C14H8S6 (space group P21/c), at 2 GPa / rVV10 / cell volume per atom 11.6 Å3/atom; vs expt.: C14H8S6 (P21/c) at ambient pressure: volume = 13.42 Å³/atom (298 K, diffraction)
Mo2S3 (space group P21/m), (001) biaxial strain, ε∥ = +2.25%, ε⊥ = 0 / GFN1-xTB (tight binding) (remark: doubtful: it relaxed to a cell whose proportions differ from the given one's by over 8%) / DOS near EF (about ±0.2 eV) 0.279 states/eV per atom / energy relative to the unstrained structure 10.38 meV/atom / average in-plane normal stress (+ tensile, − compressive) 3.718 GPa
Li2BeSnSe4 (space group I-4), at 0.5 GPa / HSE06 / calculated minimum direct band gap 2.912 eV / directionally averaged hole effective mass (harmonic mean) 0.534 m_0
SrCaCuP2 (space group Cmc21) / PET-MAD-S 1.6 (machine-learned potential) / E_f -0.99 eV/atom
β-cristobalite SiO2 (space group I-42d), +2.4% biaxial strain in the (100) plane / GLLB-SC / electron band mass 0.61 m_0; vs expt.: SiO2 (amorphous): electron mass = 0.5 m_e (film, tunnelling effective mass, thermally grown thin oxide, Fowler-Nordheim tunnelling)
MnCu2B4 (space group Immm) / PBEsol / cell volume per atom 8.2 Å3/atom
C14H14N4Se6 (space group P-1) / HSE06+D3(BJ) / DOS near EF (about ±0.4 eV) 0.097 states/eV per atom
NaAgZnSnS4 (space group I-4), +1% biaxial strain in the (100) plane / PBEsol / cell volume per atom 23.3 Å3/atom